Simulation summary

Formula, Space group, Case, Theory, Volume [Å³/atom], measured
CdPb2H6, I4/mmm, -, PBEsol, 12, -
ordered In0.75Ga0.25N, Cm, -, PBEsol, 14, -
InAs, Pa-3, -, PET-OMat-S (machine-learned potential), 27, InAs (F-43m): volume 27.79 Å³/atom (diffraction)
monoclinic LaBO3, -, -, MACE-MPA-0 (machine-learned potential), 13, volume 12.86 Å³/atom (diffraction)
NiAs-type NiBi, -, -, MACE-MPA-0 (machine-learned potential), 20, -
Mn, Im-3m, -, LDA, 10, "Mn (I-43m): volume 12.21 Å³/atom (298 K, diffraction)"
PtHfSi, Pnma, -, SevenNet-l3i5 (machine-learned potential), 16, volume 15.91 Å³/atom (diffraction)
Zn2MgO3, P3m1, (10-10) in-plane biaxial strain of +1.5%, PBEsol, 12, -
Sc5Al3N8, R-3m, at 4 GPa, PBEsol, 10, -
AlRh, C2/m, -, PET-MAD-S 1.6 (machine-learned potential), 14, -
ordered Al0.5Ga0.5P, P3m1, -, LDA, 20, -
Tl2CaSi2, P4mm, -, PBEsol, 28, -
WMoS2Te2, P-6m2, -, LDA, 20, -
wurtzite InP, P63mc, -, GFN1-xTB (tight binding), 27, InP (F-43m): volume 25.41 Å³/atom (diffraction)
Cu2AuAl, Fm-3m, at 7.5 GPa, PET-OMat-S (machine-learned potential), 13, -
Ge3Hf3N8, Pm, -, LDA, 14, -